## γ-trisilicon tetranitride, +1.6% biaxial strain in the (110) plane
HSE06@PBE results
calculated electronic band gap: 4.4 eV
measured: unstrained Si3N4 (cubic spinel, Fd-3m): band gap = 4.8 eV (powder, soft X-ray absorption and emission spectroscopy)

## Al2NP in R3m, Pm order with 50% unlike pairs
r2SCAN+D3(BJ) results
calculated electronic band gap: 0.0 eV

## CuNi2AuSn2 in P-3m1, no. 164
LDA results
calculated electronic band gap: 0.0 eV

## IrPdGeSi in Pm, no. 6, -2.4% biaxial strain in the (100) plane
revPBE results
calculated electronic band gap: 0.0 eV

## BaTaTe3 in P63/mmc, at 3 GPa
LDA results
calculated electronic band gap: 0.0 eV

## Pb5STe4 in I4/mmm
AM05 results
calculated electronic band gap: 0.5 eV

## LaYAl2O6 in R32, no. 155, -2% uniaxial strain along [0001]
r²SCAN results
calculated electronic band gap: 5.0 eV

## Ga2AlAs3 in I-4m2
HSE06@PBE results
calculated electronic band gap: 1.6 eV

## Y2CH2 in I-4m2, no. 119
vdW-DF-cx results
calculated electronic band gap: 0.4 eV

## GaY3N4 in P-43m, no. 215
GW (G0W0 from PBE) results
calculated electronic band gap: 1.1 eV

## Mg2TiGeO6 in R3
HSE06 results
calculated electronic band gap: 4.9 eV

## Y2O3 in R-3c
PBEsol results
calculated electronic band gap: 4.4 eV
measured: Y2O3 (Ia-3): band gap = 5.7 eV

## tungsten sulfide selenide in P-6m2, no. 187
PBE0@PBE results
calculated electronic band gap: 1.6 eV
measured: WSeS (P3m1): optical gap = 1.9 eV (film, 1 layer, 0 K, photoluminescence)

## Sr2PtO2S2 in Imm2, no. 44, +1% uniaxial strain along [001]
PBEsol results
calculated electronic band gap: 0.0 eV

## L21 AuCuZn2
LDA results
calculated electronic band gap: 0.0 eV

## Sn2SbTaO6 in I4/m, no. 87
LDA results
calculated electronic band gap: 0.5 eV

## Be3CS in P3m1, -3.6% biaxial strain in the (0001) plane, other dimensions held
PBE+D2 results
calculated electronic band gap: 1.1 eV

## ScBN2 in P3m1, no. 156
GW (G0W0 from PBE) results
calculated electronic band gap: 2.8 eV

## TiCrMo2N4 in P3m1, no. 156, at 2.5 GPa
LAK results
calculated electronic band gap: 0.0 eV

## L10 CoPt in P4/mmm, no. 123
RPBE results
calculated electronic band gap: 0.0 eV
measured: CoPt (phase not stated): band gap = 0 eV (metallic, no gap)

## Nd2TiAlO6 in P4/mmm
PBE results
remark: not the ground state
calculated electronic band gap: 0.0 eV

## Cr2CN in P-6m2, no. 187, -4.5% uniaxial strain along [0001]
PBEsol results
calculated electronic band gap: 0.0 eV

## germanium carbide in R-3m, no. 166
PBE0@PBE results
calculated electronic band gap: 1.7 eV

## Cd2ZnSSe2 in Cm, -1% biaxial strain in the (100) plane
r²SCAN results
calculated electronic band gap: 1.3 eV